| Formula | Symmetry | System | experiment | Method | Remark | Result |
|---|---|---|---|---|---|---|
| Mo8Cr | I4/mmm | - | - | MS1 | - | D(E) averaged from about 0.2 eV below to about 0.2 eV above E_F 0.569 states/eV per atom |
| InBiTe2 | R3m | (11-20) face, 11.0 Å thick | - | r²SCAN+SOC | - | conduction band minimum below the vacuum level 4.2 eV |
| IrRhZnAl | F-43m | (110) face, 6.3 Å thick | - | PBEsol+DMFT | - | maximum long-time d-shell magnetic moment in the paramagnetic phase 0.105 μB; max. d-shell μ_inst 1.122 μB; quasiparticle mass enhancement 1/Z 1.078 |
| BaFeN3 | C2/m | (010) face, 6.6 Å thick | - | DFT (r2SCAN) | doubtful: the k-mesh, or the interpolation on it, may be too coarse | work function φ 2.5 eV |
| Pd5Ni | P4/mmm | (110) face, 7.7 Å thick | - | hybrid DFT (HSE06) | - | D(E) averaged from about 0.2 eV below to about 0.2 eV above E_F 0.361 states/eV per atom; spin polarization near E_F -26.60 %; max. atomic spin moment m_s 1.521 μB |
| In4PAsSb2 | Amm2 | Te_As center, sublattice concentration 1/4 | - | DFT (PBEsol) | doubtful | substitutional energy 0.1 eV |
| LaIrSbO | P4/nmm | (100) face, 12.6 Å thick | - | DFT-LDA | - | computed electronic band gap 0.0 eV |
| Li2SiO3 | Cmc21 | B_Si center, sublattice concentration 1/6 | - | PET-OMat-S+D3(BJ) (machine-learned potential) | - | substitutional energy 3.3 eV |
| Co2FeIn | Immm | - | Co2FeIn (Fm-3m): volume 11.67 Å³/atom (diffraction) | MACE-MPA-0 (machine-learned potential) | - | mean atomic volume 13 Å3/atom |
| HfPtPd2Te8 | P3m1 | Pd_i⁰ center, 36-site supercell | - | DFT (r2SCAN) | - | maximum host-atom displacement 0.200 Å |
| ZrTi2Sn2S10 | P3m1 | Zr_Ti⁰ center (site 2 of 2), 45-atom supercell, referenced to the pure elements | - | HSE06+D3(BJ) | doubtful: it includes the strain energy of another functional's geometry | ΔE_f -1.2 eV |
| InSb3S2Te4 | P1 | neutral S-on-Te antisite (next to 1 S, 3 Sb and 2 Te), 30-atom cell, from the pure elements | - | PET-MAD-S 1.6+D3(BJ) (machine-learned potential) | - | ΔE_f -0.2 eV |
| Ti2NbMo3N6 | R3 | - | - | r²SCAN+SOC | - | D(E) averaged from about 0.4 eV below to about 0.4 eV above E_F 0.344 states/eV per atom |
| MgZnO2 | P-4m2 | (100) face, 8.1 Å thick | - | DFT-LDA | - | VBM depth below vacuum 5.8 eV |
| Ir3Pt | R-3m | (11-20) face, 5.5 Å thick | - | HSE03 | - | work function φ 5.2 eV |
| NaLiCuAs | Ama2 | - | - | DFT (PBEsol) | - | arithmetic mean of the Voigt and Reuss shear moduli 19.17 GPa; VRH Young's modulus 49.22 GPa; mixing energy relative to Na2CuAs and Li2CuAs in the Cmcm structure 36.83 meV/atom; ν_H 0.284; longitudinal wave velocity of the polycrystalline aggregate 4.077 km/s; polycrystalline transverse sound velocity 2.240 km/s |
| MgZnS2 | Cm | - | - | DFT-LDA | - | hole effective mass (harmonic mean over directions) 0.491 m_e |
| Rh2AgSn4 | R-3m | - | - | PET-MAD-S 1.6 (machine-learned potential) | - | arithmetic mean of the Voigt and Reuss shear moduli 25.74 GPa; VRH Young's modulus 70.60 GPa; second-order elastic constant C11 109.3 GPa; second-order elastic constant C12 77.57 GPa; second-order elastic constant C13 72.91 GPa; second-order elastic constant C33 173.0 GPa |
| HfTiSi2O8 | Pm | Er_Hf center, sublattice concentration 1/4 | - | DFT (PBEsol) | - | cell length a 4.413 Å; cell parameter along the b axis 2.896 Å; lattice constant c 9.060 Å; average distance from the dopant site to its 6 nearest neighbors 2.120 Å; relative change in volume per atom 0.688 % |
| Hf3Sc3Rh4In6 | Amm2 | - | - | PET-OMat-S (machine-learned potential) | - | ΔH_f -0.6 eV per atom |
| In6PAs5 | R3 | neutral As-on-P antisite, 48-atom cell | - | DFT (r2SCAN) | - | computed width of the largest electronic gap close to E_F 0.268 eV; computed HOMO-LUMO gap 0.268 eV |
| MoPt3 | I4/mmm | (100) surface, 7.7 Å film | - | mBEEF | - | D(E) averaged from about 0.2 eV below to about 0.2 eV above E_F 0.774 states/eV per atom |
| Co2NiPt2 | Amm2 | - | - | DFT (r2SCAN) | - | mean atomic volume 13 Å3/atom |
| In3Te4 | P-43m | Pb_In center, sublattice concentration 1/12 | - | OFR2 | - | D(E) averaged from about 0.4 eV below to about 0.4 eV above E_F 0.443 states/eV per atom |
| Sc6Sn2O | Fm-3m | (111) face, 15.3 Å thick | - | hybrid DFT (HSE06) | - | computed electronic band gap 0.0 eV |
| half-Heusler VRuSb | - | (110) face, 8.4 Å thick | - | DFT (r2SCAN) | - | VBM depth below vacuum 4.4 eV |
| SrMg2H6 | P-31m | - | - | DFT (r2SCAN) | - | mean atomic volume 13 Å3/atom |
| Sc4Ir3Ag | R-3m | (11-20) face, 9.1 Å thick | - | hybrid DFT (HSE06) | - | D(E) averaged from about 0.2 eV below to about 0.2 eV above E_F 0.462 states/eV per atom |
| LaBS3 | P21/m | (100) face, 20.1 Å thick | - | HISS | - | VBM depth below vacuum 6.5 eV |
| LiPd2 | Fd-3m | - | - | MS-PBEl | - | D(E) averaged from about 0.4 eV below to about 0.4 eV above E_F 0.408 states/eV per atom |
| ZnGa2O4 | Imma | neutral Zn vacancy, 28-atom cell | - | DFT (r2SCAN) | - | max. atomic spin moment m_s 0.255 μB |
| ZrSn2Se6 | R-3 | - | - | BEEF-vdW | doubtful: it includes the strain energy of another functional's geometry | ΔH_f -0.6 eV per atom |